Crystal & Space group & System & measured & Theory & Remark & Theoretical minimum vertical band gap [eV] \\
\hline
TeMoO6 & P4mm & - & - & PBEsol & doubtful & 1.353 \\
In$_{4}$Se$_{3}$S & - & nanosheet & - & r²SCAN & - & 2.065 \\
SnPbAl$_{2}$O$_{6}$ & Pmm2 & fixed Sc$_{2}$PbSnO$_{6}$ cell & - & PBEsol & - & 1.075 \\
Ga2Al2SbAs3 & R3m & +1.5% biaxial strain in the (11-20) plane & - & HSE06@PBE & - & 0.833 \\
AgKBr$_{2}$ & P$\bar{3}$m1 & - & - & PBE0 & - & 3.860 \\
GaS & - & nanosheet & - & HSE06@PBE & - & 3.400 \\
ZrHfO$_{4}$ & I4$_{1}$/a & - & - & PBE0@PBE & - & 6.984 \\
Sn$_{2}$S$_{3}$Se & Pmc2$_{1}$ & uniaxial strain ε = -1% along [010] & - & r²SCAN+rVV10 & - & 1.082 \\
AsS & C2/c & - & - & rev-vdW-DF2 & doubtful: it relaxed to a cell whose proportions differ from the given one's by over 8% & 1.443 \\
WCl6 & Im-3m & - & - & r²SCAN+rVV10 & - & 2.280 \\
TiZrPb$_{2}$O$_{6}$ & R3m & - & - & PBE & - & 2.748 \\
Se & P3121 & - & smallest direct gap 1.95 eV (at an unstated temperature) & PBEsol & - & 0.413 \\
Sb$_{2}$Te$_{3}$ & - & nanosheet & - & HSE06 & - & 1.235 \\
NbBiLi$_{2}$O$_{6}$ & R$\bar{3}$ & - & - & PBE0@PBE & - & 3.666 \\
SnPtS4 & - & sheet, +1.2% biaxial strain in its plane & - & HSE06@PBE & - & 2.627 \\
Ti$_{2}$CaGeO$_{6}$ & Fm$\bar{3}$m & - & - & GLLB-SC & - & 4.126 \\
MgZnTe2 & P3m1 & +2% biaxial strain in the (0001) plane, other dimensions held & - & WC & - & 0.971 \\
Y2Ni2BiSb & R3m & - & - & vdW-DF-cx & - & 1.006 \\
LuY$_{2}$LaO$_{6}$ & P3m1 & under uniaxial strain of +4.5% in the [0001] direction, other dimensions fixed & - & HSE06@PBE & - & 5.731 \\
ZnCdLi$_{2}$F$_{6}$ & R3 & (11$\bar{2}$0) biaxial strain, ε = -1% & - & HSE06@PBE & - & 6.303 \\
Hg$_{2}$Zn$_{5}$SeTe$_{6}$ & Imm2 & fixed Cd$_{5}$Hg$_{2}$SeTe$_{6}$ cell & - & r²SCAN & - & 0.346 \\
Mg$_{3}$SSe$_{2}$ & P3m1 & under uniaxial strain of -1.5% in the [11$\bar{2}$0] direction, other dimensions fixed & - & r²SCAN & - & 3.260 \\
LuYSi$_{2}$O$_{7}$ & C2 & uniaxial strain ε = +1% along [001] & - & LDA & - & 4.704 \\
Zn$_{2}$PI & R3m & P = 1.5 GPa & - & HSE06@PBE & - & 1.894 \\
Sb$_{2}$SeTe$_{2}$ & - & nanosheet, isotropic in-plane strain of +1.2% & - & HSE06 & - & 1.208 \\
TlGeI$_{3}$ & R3m & - & - & GW (G0W0@LDA) & - & 1.466 \\
ZrSSe & P-3m1 & - & - & B3LYP & - & 1.766 \\
MgZnSe2 & P63mc & - & - & PBEsol & - & 1.434 \\
o-P$_{2}$O$_{5}$ & - & - & - & HSE06 & - & 7.391 \\
M'-TaYO$_{4}$ & P2/c & - & TaYO4 (C2/c): optical gap 5.0 eV (single crystal, absorption edge from Tauc plots of polarized transmittance) & mBJ & - & 5.575 \\
Sn$_{3}$Si$_{3}$N$_{8}$ & P$\bar{6}$ & - & - & HSE06@PBE & - & 2.750 \\
Sb$_{2}$S$_{3}$ & R$\bar{3}$m & - & Sb2S3 (Pnma): smallest direct gap 1.72 eV (single crystal, optical absorption) & PBEsol0 & - & 1.042 \\